| Formula | Symmetry | Case | experiment | Theory | Remark | Result |
|---|---|---|---|---|---|---|
| MgZnO2 | R-3m | -0.75% biaxial strain in the (11-20) plane | - | PBEsol | - | lowest optical phonon at the zone centre (negative if imaginary) 167.1 cm⁻¹; lattice thermal conductivity across the c axis at 300 K 12.48 W/(m K) |
| ZrWC | P3m1 | - | - | PBEsol | without LO-TO splitting | highest zone-center phonon frequency 631 cm⁻¹ |
| γ-molybdenum monocarbide | - | at 20 gigapascals | - | PBEsol | - | volume 9.7 Å³ per atom |
| ruthenium monoaluminide | P2_13, No. 198 | - | RuAl (Pm-3m): volume 13.39 Å³/atom (diffraction) | PBEsol | - | volume 13.7 Å³ per atom |
| Ta2MoN3 | P-6m2, No. 187 | - | - | r2SCAN | - | calculated band gap 0.00 eV |
| Cd2HgSSe2 | I-4m2, No. 119 | - | - | PBEsol | - | bulk modulus 55 GPa |
| LiIrGa2 | Fm-3m, No. 225 | at 9 gigapascals | LiIrGa2 (Fm-3m) at ambient pressure: volume 13.53 Å³/atom (diffraction) | PET-OMAD-S (machine-learned potential) | - | volume 12.8 Å³ per atom |
| alpha-LiAlO2 | R-3m | +3.38% shear strain between [0001] and [1-100] | - | rigid-ion Morse (force field) | - | energy relative to the unstrained cell 2.273 meV/atom; shear stress 2.767 GPa |